Computed values

Task: estimate the GAM result for IrCu6 [R-3m] (remark: doubtful: it includes the strain energy of another functional's geometry).
Answer: formation energy from the elements 0.07 eV/atom

As measured, unstrained HfSiO4 (I41/amd) has a volume of 10.73 Å³/atom (diffraction).
Q: What does MACE-MPA-0 (machine-learned potential) give for zircon-type HfSiO4 ((001) in-plane biaxial strain of -1%)?
A: The average volume per atom is 10.8 Å3/atom.

Task: estimate the r2SCAN result for W3CrB4 [Imm2, no. 44].
Answer: formation energy from the elements -0.36 eV/atom

Task: estimate the LDA result for Ta3VCo2 [Fmm2] (+1% uniaxial strain along [001]).
Answer: electronic density of states near the Fermi level (within about 0.2 eV) 0.933 states/eV per atom

Q: What does r2SCAN give for MgMn2HgSTe3 [Pm, no. 6] (remark: not the ground state)?
A: The calculated energy gap is 0.00 eV.

Q: What does PBEsol give for CuAlF6 [P-3] (-0.8% biaxial strain in the (0001) plane) (remark: doubtful)?
A: The cell length a is 4.855 Å, the lattice parameter c is 12.94 Å, the volumetric mass density is 3.857 g/cm3, the mean nearest-neighbor separation is 1.848 Å, the minimum distance from Cu to its nearest neighbors is 1.890 Å and the d_max from Cu to its first coordination shell is 1.908 Å.

Q: What does rSCAN give for MgVO3 [Cmcm, no. 63] ((010) in-plane biaxial strain of -2%)?
A: The max. atomic spin moment m_s is 1.017 Bohr magnetons and the 50th-percentile optical transition energy is 7.314 eV.

Task: estimate the MACE-MPA-0 (machine-learned potential) result for Cr2PdB2 [Immm, no. 71] (remark: not the ground state).
Answer: average volume per atom 10.0 Å3/atom

Q: What does MACE-MPA-0 (machine-learned potential) give for Mg2ZnGeO4 [C2/m, no. 12] (remark: without LO-TO splitting)?
A: The top zone-centre optical mode is 487 cm^-1.

Q: What does PBEsol give for AgInMnTe2 [I-4m2]?
A: The total magnetic moment per atom is 0.00 Bohr magnetons per atom.

Task: estimate the PBEsol result for MnSi6 [Cmcm].
Answer: average volume per atom 13.5 Å3/atom

Q: What does LDA give for Ni5PbGe [P4/mmm]?
A: The electronic density of states near the Fermi level (within about 0.2 eV) is 0.231 states/eV per atom.

Task: estimate the r2SCAN+rVV10 result for Nb3AlN2 [P63/mmc, no. 194].
Answer: formation energy from the elements -0.92 eV/atom

Task: estimate the HSE06 result for La2Pd4P3 [I-4m2, no. 119].
Answer: C33 227.8 GPa, C44 46.63 GPa, polycrystalline Poisson's ratio ν (Hill average) 0.317, polycrystalline longitudinal sound velocity 5.060 km s⁻¹, transverse elastic wave velocity in the polycrystal 2.619 km s⁻¹ and Debye temperature from elastic constants 328.8 K

In the lab, unstrained Ag (phase not stated) shows a band gap of 0 eV (a metal, no gap).
Q: What does HSE06 give for 4H-Ag [P63/mmc, no. 194] (-2% axial strain in the [11-20] direction)?
A: The calculated energy gap is 0.00 eV.

Task: estimate the HSE12s result for Ni2AuCuSn4 [P-31m, no. 162] (remark: doubtful: it includes the strain energy of another functional's geometry).
Answer: energy difference ΔE with respect to the P-3m1 ordered configuration 9.116 meV per atom

Task: estimate the HSE03 result for Hf2Pd3Ag [P4mm].
Answer: electronic density of states near the Fermi level (within about 0.2 eV) 0.293 states/eV per atom

Task: estimate the MACE-MPA-0 (machine-learned potential) result for Sn3Ge5S8 [Cm, no. 8] (38% unlike-species pairs, Cm ordering).
Answer: total energy with respect to the Cm configuration with 25% unlike-atom pairs 1.006 meV per atom

Task: estimate the HSE06 result for Ca2TeF2 [P-3m1].
Answer: calculated smallest valence-to-conduction band gap at the same k-point 2.449 eV, Voigt–Reuss–Hill shear modulus 24.93 GPa, E_Hill 64.06 GPa, C11 67.72 GPa, C12 30.11 GPa and C13 38.22 GPa

Q: What does HSE06 give for LaPS [Pnma, no. 62] (+3% axial strain in the [100] direction)?
A: The calculated smallest valence-to-conduction band gap at the same k-point is 1.253 eV, the strain-induced change in total energy is 7.632 meV per atom and the σ_uniaxial (tensile > 0) is 3.490 GPa.

In the lab, unstrained V (Im-3m) shows a volume of 13.86 Å³/atom (diffraction).
Task: estimate the MEAM (force field) result for bcc V ((111) in-plane biaxial strain of +2%).
Answer: average volume per atom 14.2 Å3/atom

Task: estimate the GLLB-SC result for alpha-AgGaO2 [R-3m] (+0.75% biaxial strain in the (0001) plane) (remark: doubtful).
Answer: reciprocal of the direction-averaged inverse hole effective mass 1.038 m0

Task: estimate the MS0 result for Ga3B2As5 [Imm2].
Answer: calculated smallest valence-to-conduction band gap at the same k-point 1.141 eV

Task: estimate the PET-OMAD-S (machine-learned potential) result for Ga2Al4AsSb5 [P3m1, no. 156] (remark: without LO-TO splitting).
Answer: top zone-centre optical mode 344 cm^-1

Task: estimate the HSE06 result for Rh5Co7 [P3m1, no. 156].
Answer: total magnetic moment per atom 1.48 Bohr magnetons per atom

Q: What does r2SCAN give for In6N2P3Sb [Pm, no. 6] ((010) in-plane biaxial strain of +1%)?
A: The average volume per atom is 23.4 Å3/atom.

Task: estimate the HSE06 result for Tl2Te5 [C2/m].
Answer: calculated energy gap 0.00 eV

Task: estimate the HSE06 result for chalcopyrite CuAlTe2 (+0.8% axial strain in the [100] direction).
Answer: average volume per atom 27.7 Å3/atom

Task: estimate the GW (G0W0 from PBE) result for α-Li3N.
Answer: calculated smallest valence-to-conduction band gap at the same k-point 1.991 eV

Task: estimate the LDA result for AlHBrI [P-3m1].
Answer: formation energy from the elements -0.48 eV/atom

Q: What does r2SCAN give for Ti5Ta [P-62m, no. 189] (-1.2% axial strain in the [0001] direction)?
A: The cell length a is 5.094 Å, the lattice parameter c is 4.643 Å, the volumetric mass density is 6.688 g/cm3, the mean nearest-neighbor separation is 2.873 Å, the minimum distance from Ta to its nearest neighbors is 2.870 Å and the d_max from Ta to its first coordination shell is 2.941 Å.

Q: What does PBEsol give for InAlO3 [R3c, no. 161]?
A: The average electron effective mass is 0.28 m0.